First-principles data

rhombohedral lanthanum gallate / AM05 / volume per atom: 11.9 Å3/atom; vs experiment: volume 11.91 Å³/atom (diffraction)